First-principles data

In experiments on ZnCN2 (I-42d), the band gap is 4.32 eV (indirect gap). B3LYP predicts that ZnCN2 (R-3m, No. 166) has a theoretical band gap of 3.64 eV.